Calculated properties

compound & space group & case & functional & remark & result & experimental value \\
\hline
orthorhombic HfZr2TiN2 & No. 38 & - & r²SCAN+SOC & - & average DOS within approximately ±0.4 eV of the Fermi level 0.469 states/eV per atom & - \\
orthorhombic Al3PAs2 & No. 25 & - & DFT (r2SCAN) & - & average volume per atom 22.1 Å3/atom & - \\
trigonal In4Al2AsSb5 & No. 156 & - & hybrid DFT (HSE06) & - & average volume per atom 32.0 Å3/atom & - \\
tetragonal Ag2CdZrO4 & No. 82 & - & optB86b-vdW & doubtful: it includes the strain energy of another functional's geometry & formation energy -1.51 eV/atom & - \\
cubic SrCaAuSb & No. 216 & - & PET-OMAD-S (machine-learned potential) & - & formation energy -0.90 eV/atom & - \\
tetragonal HgIn2Se4 & No. 111 & - & DFT (PBEsol) & - & frequency of the lowest Γ-point optical mode (negative values denote imaginary frequencies) 39.27 cm⁻¹ & - \\
BaRu2C2 & I4/mmm & - & AM05 & - & average DOS within approximately ±0.2 eV of the Fermi level 0.453 states/eV per atom & - \\
orthorhombic Ta6Ni3Pt & No. 38 & - & DFT (PBEsol) & doubtful: it relaxed to a cell whose proportions differ from the given one's by over 8% & average volume per atom 15.3 Å3/atom & - \\
V2PdN & P63/mmc & - & DFT (PBEsol) & without LO-TO splitting & ω_max(Γ) 661 cm⁻¹ & - \\
monoclinic Mg4SbPN6 & No. 8 & - & LAK & - & conduction-band effective mass 0.35 m_e & - \\
hexagonal MgMoN2 & No. 194 & biaxially strained by +2% in the (0001) plane & DFT (r2SCAN) & - & energy difference ΔE with respect to the unstrained lattice 16.30 meV atom⁻¹; average in-plane stress (tensile positive) 13.22 GPa & - \\
orthorhombic Mg2Cd3ZnS6 & No. 21 & - & DFT (r2SCAN) & - & average volume per atom 23.4 Å3/atom & - \\
monoclinic CdMg3S2Te2 & No. 6 & biaxially strained by -1.5% in the (001) plane & hybrid DFT (HSE06) & - & calculated minimum direct energy gap 1.805 eV & - \\
rhombohedral Mg2Cd3Se3Te2 & No. 160 & -3.6% strain along [0001], no Poisson relaxation & DFT (r2SCAN) & - & energy difference ΔE with respect to the unstrained lattice 9.305 meV atom⁻¹; uniaxial stress (tension positive) -2.745 GPa & - \\
orthorhombic SrLaFe & No. 63 & - & MACE-MPA-0 (machine-learned potential) & - & shear modulus (VRH average) 7.52 GPa; Young's modulus (Voigt–Reuss–Hill average) 20.18 GPa; Poisson's ratio ν_H in the Hill approximation 0.343; polycrystalline P-wave velocity 2.617 km s⁻¹; polycrystalline shear wave velocity 1.280 km s⁻¹; θ_D^el 132.0 K & - \\
orthorhombic W3NbC2N2 & No. 25 & - & hybrid DFT (HSE06) & - & average DOS within approximately ±0.2 eV of the Fermi level 0.223 states/eV per atom & - \\
monoclinic Hf2TiS6 & No. 12 & - & rVV10 & - & average volume per atom 21.7 Å3/atom & - \\
Zr3Mo & Immm & - & DFT (r2SCAN) & - & frequency of the lowest Γ-point optical mode (negative values denote imaginary frequencies) -51.53 cm⁻¹ & - \\
monoclinic Li2PtO3 & No. 12 & uniaxially strained by +0.75% along [100] & PET-OMAD-S (machine-learned potential) & - & energy difference ΔE with respect to the unstrained lattice 0.222 meV atom⁻¹; uniaxial stress (tension positive) 1.030 GPa & - \\
rhombohedral CsAuF6 & No. 166 & - & PET-MAD-S 1.6 (machine-learned potential) & - & average volume per atom 18.7 Å3/atom & - \\
orthorhombic ordered WSi0.5Ge0.5 & No. 47 & - & BEEF-vdW & - & formation energy 0.39 eV/atom & - \\
tetragonal Mo2Ge & No. 140 & - & PET-MAD-S 1.6 (machine-learned potential) & - & average volume per atom 15.2 Å3/atom & - \\
Fe4Ga3 & I4/mmm & on the lattice of Fe4Al3 & hybrid DFT (HSE06) & - & net magnetization 1.58 Bohr magnetons per atom & - \\
tetragonal ordered Cd0.25Zn0.75O & No. 115 & - & r²SCANh & - & calculated minimum direct energy gap 1.495 eV & Cd0.25Zn0.75O (alloy, P63mc): band gap 2.46 eV (film, near-band-edge luminescence) \\